Computed values

Within r2SCAN+rVV10, Bi2WO6 [C2/m] is found to have a volume of 13.7 Å³ per atom. In the lab, Bi2WO6 (C2/m) shows a volume of 14.40 Å³/atom (diffraction).